DFT results

[DFT (r2SCAN)] Ag6Ba5 (space group Cmmm, orthorhombic): G = 12 GPa, Young's modulus = 30 GPa
[r2SCAN+rVV10] BiIn2Te (space group R-3m, rhombohedral): G = 21 GPa, Young's modulus = 55 GPa
[DFT-PBEsol] Ta3ZrN4 (space group Pm-3m, cubic): G = 150 GPa, Young's modulus = 393 GPa
[DFT (r2SCAN)] IrSnSe (space group P2_1/c, monoclinic): G = 80 GPa, Young's modulus = 199 GPa
[DFT (r2SCAN)] half-Heusler NiYSb: G = 61 GPa, Young's modulus = 152 GPa
[DFT-PBEsol] zinc-blende indium monobismuthide: G = 14 GPa, Young's modulus = 38 GPa
[DFT (r2SCAN)] RhZr3N (space group Cmcm, orthorhombic): G = 76 GPa, Young's modulus = 198 GPa
[DFT-PBEsol] Sc4SbTe3 (space group Cmmm, orthorhombic): G = 35 GPa, Young's modulus = 89 GPa
[DFT (r2SCAN)] PbTi2C MAX phase: G = 81 GPa, Young's modulus = 201 GPa
[DFT (r2SCAN)] α-MnMoO4-type chromium(III) vanadate (space group C2/m, monoclinic): G = 64 GPa, Young's modulus = 169 GPa
[DFT (r2SCAN)] Mn20W3C6 (space group R-3m, rhombohedral): G = 100 GPa, Young's modulus = 244 GPa
[DFT (r2SCAN)] GaAuSr (space group Pnma, orthorhombic): G = 22 GPa, Young's modulus = 58 GPa
[DFT (r2SCAN)] RhReTi2 (space group Fm-3m, cubic): G = 113 GPa, Young's modulus = 291 GPa
[DFT (r2SCAN)] GaPd3Y4 (space group Pmm2, orthorhombic): G = 27 GPa, Young's modulus = 72 GPa
[DFT (r2SCAN)] In4Co2Sc5 (space group Pbam, orthorhombic): G = 52 GPa, Young's modulus = 130 GPa
[DFT (r2SCAN)] aluminium diboride (space group P6/mmm, hexagonal): G = 126 GPa, Young's modulus = 311 GPa; vs measured: Young's modulus 412 GPa
[r2SCAN+rVV10] GdSbTe3 (space group Pnma, orthorhombic): G = 18 GPa, Young's modulus = 45 GPa
[r2SCAN+rVV10] Te2SO7 (space group Pmn2_1, orthorhombic): G = 22 GPa, Young's modulus = 56 GPa
[DFT (r2SCAN)] Al2CaSrSi2N6 (space group P1, triclinic): G = 100 GPa, Young's modulus = 251 GPa
[DFT (r2SCAN)] HfZrC2 (space group R-3m): G = 183 GPa, Young's modulus = 437 GPa
[r2SCAN+U] VLuO3 perovskite: G = 95 GPa, Young's modulus = 248 GPa
[r2SCAN+rVV10] zinc-blende carborundum: G = 203 GPa, Young's modulus = 470 GPa; vs measured: shear modulus 192 GPa (zinc blende (3C, beta), quoted earlier experiment), Young's modulus 400 GPa (β, ceramic)
[DFT (r2SCAN)] W5Ta6Ti (space group Immm, orthorhombic): G = 85 GPa, Young's modulus = 229 GPa
[r2SCAN+U] KCr(SO4)2 (space group C2/m): G = 27 GPa, Young's modulus = 67 GPa
[DFT (r2SCAN)] AlAg2Pd2 (space group I4/mmm, tetragonal): G = 47 GPa, Young's modulus = 127 GPa
[r2SCAN+rVV10] GdNa2KBr6 (space group R3, rhombohedral): G = 7 GPa, Young's modulus = 18 GPa
[DFT (r2SCAN)] Al3Cu2Ca (space group P6/mmm, hexagonal): G = 68 GPa, Young's modulus = 163 GPa
[r2SCAN+rVV10] GeTe2 (space group P21/c): G = 7 GPa, Young's modulus = 17 GPa
[DFT (r2SCAN)] MgGeAs2 (space group I-42d): G = 29 GPa, Young's modulus = 76 GPa
[r2SCAN+rVV10] diantimony tritelluride (space group Pnma, orthorhombic): G = 9 GPa, Young's modulus = 23 GPa; vs measured: Sb2Te3 (R-3m): shear modulus 18 GPa (polycrystal, 300 K, resonant ultrasound), Young's modulus 45 GPa (polycrystal, 300 K, resonant ultrasound)
[DFT (r2SCAN)] Mn2NaGe2 (space group I4/mmm, tetragonal): G = 31 GPa, Young's modulus = 78 GPa
[DFT (r2SCAN)] Ac2Sr3Ge4 (space group P2_1/c, monoclinic): G = 32 GPa, Young's modulus = 77 GPa